In the lab, KLaS2 (R-3m) shows a band gap of 3.82 eV (doped, band edge in photoluminescence excitation). Within r2SCAN+D3(BJ)-ATM, a (11-20)-oriented surface of potassium lanthanum sulfide KLaS2 (space group R-3m) (slab thickness = 8.5 Å) is found to have a calculated band gap E_g of 2.94 eV.

The (110) surface of BaCuSn (space group C2/m) (8.3 Å film) was studied in DFT-HSE06, where its calculated band gap E_g equals 0.00 eV.

A (11-20)-oriented surface of zinc tungsten molybdenum nitride Zn2WMoN4 (space group P-6m2) (slab thickness = 7.2 Å) was studied in r2SCAN+SOC, where its calculated band gap E_g equals 0.00 eV.

Within DFT-HSE06, a (001)-oriented surface of lanthanum iron carbide La3FeC3 (space group Cmcm) (slab thickness = 10.9 Å) is found to have a calculated band gap E_g of 0.00 eV.

LuRhSn (space group P-62m) was studied in DFT-HSE06, where its calculated band gap E_g equals 0.00 eV.

Experiment gives ZrN (Fm-3m) a band gap of 0 eV (a metal, no gap). Within LAK, the zirconium nitride ZrN (space group P-62m) is found to have a calculated band gap E_g of 0.00 eV.

Within DFT-HSE06, intermetallic Ta2NbWRu2(100) surface (space group Cmmm) (slab thickness = 6.7 Å) is found to have a calculated band gap E_g of 0.00 eV.

LiBa3SrB3N6 (space group R-3m) was studied in DFT-HSE06, where its calculated band gap E_g equals 3.29 eV.

Within DFT-HSE06, the yttrium molybdenum arsenide YMoAs3 (space group P21/m) is found to have a calculated band gap E_g of 0.00 eV.

Within DFT-r2SCAN, the (11-20) surface of AgAl7 (space group R-3m) (7.2 Å film) is found to have a calculated band gap E_g of 0.00 eV.

Within mTASK, AcZnAsO (space group P4/nmm) is found to have a calculated band gap E_g of 1.21 eV.

A (11-20)-oriented surface of yttrium copper silicide YCuSi (space group P-6m2) (slab thickness = 4.1 Å) was studied in DFT-HSE06, where its calculated band gap E_g equals 0.00 eV.

A (110)-oriented surface of beryllium zinc telluride BeZnTe2 (space group I-42d) (slab thickness = 4.1 Å) was studied in DFT-HSE06, where its calculated band gap E_g equals 3.48 eV.

A (010)-oriented surface of copper zinc gallium selenide CuZnGaSe3 (space group Cm) (slab thickness = 7.9 Å) was studied in DFT-HSE06, where its calculated band gap E_g equals 2.32 eV.

Within DFT (LDA), InAsS (space group P21/m) is found to have a calculated band gap E_g of 0.00 eV.

The (001) surface of NiVO4 (space group C2/m) (12.0 Å film) was studied in DFT-HSE06 (remark: doubtful), where its calculated band gap E_g equals 1.05 eV.

The (100) surface of CdZn2S3 (space group Imm2) (3.9 Å film) was studied in HISS, where its calculated band gap E_g equals 4.05 eV.

MoRh2Zn (space group P4/mmm) was studied in DFT-HSE06, where its calculated band gap E_g equals 0.00 eV.

A (10-10)-oriented surface of vanadium chromium germanide V3Cr3Ge2 (space group R32) (slab thickness = 9.4 Å) was studied in HSEsol, where its calculated band gap E_g equals 0.00 eV.

A (100)-oriented surface of cobalt niobium germanide CoNbGe2 (space group P4/nmm) (slab thickness = 7.4 Å) was studied in DFT-r2SCAN, where its calculated band gap E_g equals 0.00 eV.

intermetallic RhNi3(111) surface (space group Pm-3m) (slab thickness = 6.2 Å) was studied in vdW-DF-cx, where its calculated band gap E_g equals 0.00 eV.

SnPb5S3TeSe2 (space group Cm) was studied in DFT-HSE06, where its calculated band gap E_g equals 0.84 eV.

intermetallic BaMgCu2 (space group R-3m) was studied in DFT (LDA), where its calculated band gap E_g equals 0.00 eV.

MgPb2S2Se (space group P3m1) was studied in HSE03, where its calculated band gap E_g equals 0.84 eV.